Al₅Co₂Ni₂Pt (R3m, #160) / HSEsol / computed band gap 0.00 eV
Cd₃S₂Te (Cm, #8), P1 order / optB88-vdW (remark: doubtful: it includes the strain energy of another functional's geometry) / energy relative to the Imm2 ordering 11.31 meV/atom
Ba₃O₇Ti₂ (Imm2, #44), -1% biaxial strain in the (010) plane / rSCAN / CBM effective mass 0.75 m0
As₄CuHf₂ (P-4m2, #115) / RPA@r²SCAN / formation energy from the elements -0.62 eV per atom
Ni₂Se₃ (R-3, #148), -1% biaxial strain in the (0001) plane / r2SCAN meta-GGA / electronic density of states near the Fermi level (within about 0.2 eV) 0.586 states/eV per atom / ΔE vs. the undeformed cell 1.939 meV/atom / avg. in-plane stress (+ = tension) -1.680 GPa
Al2B3N4As (Imm2) / HSE06+D3(BJ) / computed band gap 0.00 eV
Si₆TaV₂ (C222, #21), at 5 GPa / r2SCAN meta-GGA / electronic density of states near the Fermi level (within about 0.2 eV) 0.439 states/eV per atom
MgS₂Zn (Pmc2₁, #26), -2.4% uniaxial strain along [010] / M05-2X / computed min. direct gap 6.014 eV
AlGa (R-3m, #166) / MGGAC / computed band gap 0.00 eV
Al₂Ga₄InSb₇ (R3m, #160), -4.5% biaxial strain in the (0001) plane / r2SCAN meta-GGA / relative change in the (0001) interplanar spacing 2.363 %
MgO₅Zn₄ (Immm, #71), +2% biaxial strain in the (001) plane / HSE06 hybrid DFT / computed band gap 2.91 eV; vs experiment: Mg0.2Zn0.8O (wurtzite, P63mc): band gap = 3.58 eV (film, 300 K, UV-Vis transmittance and reflectance)
AuGe₄La₂Ni (Amm2, #38) / SevenNet-0 (machine-learned potential) (remark: without LO-TO splitting) / highest-frequency Γ mode without LO–TO splitting 243 cm-1